First-principles data

Crystal & Space group & System & Method & Remark & Result & observed \\
\hline
MgZn₃O₄ & P3m1 & -1% biaxial strain parallel to (0001) & PBEsol & doubtful & orientationally averaged electronic relative permittivity εr,∞ 4.475 & - \\
ScN & P63mc & on the lattice of GaN & PBE & - & orientationally averaged electronic relative permittivity εr,∞ 6.847; long-wavelength refractive index n∞ averaged over polarisation directions 2.617; linear birefringence (e-ray index minus o-ray index) 0.051 & ScN (Fm-3m): electronic permittivity 8.3 (film, spectroscopic ellipsometry); unstrained ScN (Fm-3m): refractive index 2.46 \\
LiGaAsCl & I212121 & at 6 GPa & PBEsol & doubtful & orientationally averaged electronic relative permittivity εr,∞ 7.131 & - \\
spinel Y₂CdS₄ & Fd3̄m & +1.5% biaxial strain parallel to (001) & PBEsol & doubtful & orientationally averaged electronic relative permittivity εr,∞ 6.441; long-wavelength refractive index n∞ averaged over polarisation directions 2.538 & - \\